* Ba3In2S5Cl2 (I4/mmm): r²SCAN+rVV10 cell volume per atom 28 Å³ per atom
* SrCO3 (R32): r²SCAN cell volume per atom 15 Å³ per atom [experiment: SrCO3 (Pnma): volume = 12.84 Å³/atom (diffraction)]
* K4Fe4O7Cl2 (P-3): GGA-PBE cell volume per atom 21 Å³ per atom
* TlCdVO4 (Cc): GGA-PBEsol cell volume per atom 18 Å³ per atom